Calculated properties

| Compound | Symmetry | System | Method | Remark | Result | experiment |
|---|---|---|---|---|---|---|
| cubic ordered HgTe<sub>0.75</sub>Se<sub>0.25</sub> | P-43m, no. 215 | +0.8% uniaxial strain along [110] | LDA | - | theoretical density 8.127 g/cm³; mean nearest-neighbour distance 2.715 Å; shortest center-to-vertex distance in the Se coordination polyhedron 2.672 Å; longest Se bond length in the first coordination shell 2.674 Å; mean strain normal to the load axis -0.300 % | - |
| monoclinic Ir<sub>2</sub>Co<sub>3</sub>Ni | C2/m, no. 12 | +2.4% uniaxial strain along [001] | LDA | - | net magnetic moment μ 0.82 Bohr magnetons per atom | - |
| tetragonal MnFePt<sub>2</sub> | P4/mmm, no. 123 | - | PET-OMat-S (machine-learned potential) | - | E<sub>form</sub> -0.28 eV per atom | - |
| tetragonal NaCuB<sub>2</sub>Te<sub>4</sub> | I422, no. 97 | - | PET-MAD-S 1.6 (machine-learned potential) | - | volume 22.2 Å³ per atom | - |
| monoclinic ReFeB<sub>8</sub> | C2/m, no. 12 | - | r2SCAN | - | D(E) averaged from about 0.2 eV below to about 0.2 eV above E<sub>F</sub> 0.217 states/eV per atom | - |
| CdCl2-type nickelous chloride | - | - | r2SCAN | - | largest atomic spin magnetic moment 1.598 Bohr magnetons | ordered moment = 2.11 μB (for Ni) |
| Ta<sub>3</sub>AlC<sub>2</sub> MAX phase | - | -2.25% uniaxial strain along [0001] | PBEsol | - | D(E) averaged from about 0.4 eV below to about 0.4 eV above E<sub>F</sub> 0.225 states/eV per atom; elastic strain energy 7.337 meV per atom; σ<sub>uniaxial</sub> (tensile > 0) -7.457 GPa | - |
| orthorhombic ordered Ga<sub>0.5</sub>Al<sub>0.5</sub>P<sub>0.5</sub>Sb<sub>0.5</sub> | Pmm2, no. 25 | +2% biaxial strain in the (010) plane, other dimensions held | LDA | doubtful: the gap is so narrow that the bands may be crossed or inverted | calculated bandgap 0.09 eV | - |
| SiWS5 | I4mm | - | PBEsol | - | volume 28.6 Å³ per atom | - |
| orthorhombic Sr<sub>4</sub>BiSb | Fmm2, no. 42 | - | MACE-MPA-0 (machine-learned potential) | - | volume 38.7 Å³ per atom | - |
| BO2N | - | sheet, -1% uniaxial strain in its plane, at right angles to a shortest lattice vector | PBE0@PBE | doubtful | conduction band minimum below the vacuum level 5.94 eV | - |
| hexagonal GaNbC<sub>2</sub> | P6<sub>3</sub>mc, no. 186 | - | PBE | doubtful | m<sub>e</sub>* 0.78 m_0 | - |
| cubic SrIr<sub>2</sub> | Fd-3m, no. 227 | -2.4% uniaxial strain along [111] | PET-OMat-S (machine-learned potential) | - | elastic strain energy 4.501 meV per atom; σ<sub>uniaxial</sub> (tensile > 0) -3.102 GPa | - |
| tetragonal Li<sub>4</sub>NbO<sub>4</sub> | I4/m, no. 87 | +1% uniaxial strain along [100] | MACE-MPA-0 (machine-learned potential) | - | elastic strain energy 0.233 meV per atom; σ<sub>uniaxial</sub> (tensile > 0) 0.673 GPa | - |
| monoclinic InGa<sub>2</sub>N<sub>3</sub> | Cm, no. 8 | -3% uniaxial strain along [010] | GFN1-xTB (tight binding) | - | elastic strain energy 4.847 meV per atom; σ<sub>uniaxial</sub> (tensile > 0) -3.722 GPa | - |
| trigonal Ti<sub>3</sub>CN<sub>2</sub> | P-3m1, no. 164 | - | LAK | doubtful: it includes the strain energy of another functional's geometry | E<sub>form</sub> -1.55 eV per atom | - |